Computed values

Task: estimate the hybrid DFT (HSE06) result for InB₃Sb₂As₂ (Amm2) (remark: without LO-TO splitting).
Answer: highest optical phonon frequency at Γ 626 cm-1

Q: What does DFT (PBEsol) give for Ga3AlN3Sb (Cm) (-2.4% biaxial strain in the (001) plane) (remark: without LO-TO splitting)?
A: The highest optical phonon frequency at Γ is 604 cm-1.

Task: estimate the DFT-LDA result for orthorhombic Sb₂Se₃ (-3% biaxial strain parallel to (100)) (remark: without LO-TO splitting).
Answer: highest optical phonon frequency at Γ 218 cm-1
Experiment gives Sb2Se3 (Pnma) a highest zone-centre phonon of 213 cm⁻¹ (at 300 K, by Raman spectroscopy, on a single crystal).

Task: estimate the DFT (PBEsol) result for GeO₂ (P2₁/c) (remark: without LO-TO splitting).
Answer: highest optical phonon frequency at Γ 917 cm-1
Measurements on GeO2 (rutile-type, P42/mnm) find a highest zone-centre phonon of 873 cm⁻¹ (300 K, micro-Raman spectroscopy).

Task: estimate the hybrid DFT (HSE06) result for Sr₃VO₄ (P2/c) (remark: without LO-TO splitting).
Answer: highest optical phonon frequency at Γ 486 cm-1

Q: What does MACE-MPA-0 (machine-learned potential) give for Ba₃Ti₂O₇ (I4/mmm) (remark: without LO-TO splitting)?
A: The highest optical phonon frequency at Γ is 608 cm-1.

Task: estimate the DFT (PBEsol) result for InAl₄NAs₄ (R3m) (remark: without LO-TO splitting).
Answer: highest optical phonon frequency at Γ 681 cm-1

Task: estimate the SevenNet-l3i5 (machine-learned potential) result for MnCo₃ (R3̄m) (remark: without LO-TO splitting).
Answer: highest optical phonon frequency at Γ 264 cm-1

Task: estimate the DFT (r2SCAN) result for BaMgZnGa₂ (I4̄m2) (under uniaxial strain of +2% in the [110] direction, other dimensions fixed) (remark: without LO-TO splitting).
Answer: highest optical phonon frequency at Γ 223 cm-1

Task: estimate the DFT (PBEsol) result for ZrS₂ (I4/m) (remark: without LO-TO splitting).
Answer: highest optical phonon frequency at Γ 391 cm-1
In experiments on ZrS2 (P-3m1), the highest zone-centre phonon is 335 cm⁻¹ (Raman at room temperature).

Task: estimate the MACE-MPA-0 (machine-learned potential) result for GaSb (+6.75% shear deformation between [110] and [001]) (remark: without LO-TO splitting).
Answer: highest optical phonon frequency at Γ 203 cm-1
In the lab, GaSb (F-43m) shows a highest zone-centre phonon of 226 cm⁻¹ (by Raman scattering, on a bulk sample).

Q: What does PET-OMat-S (machine-learned potential) give for V2Se3 (R-3c) (remark: not the ground state; without LO-TO splitting)?
A: The highest optical phonon frequency at Γ is 252 cm-1.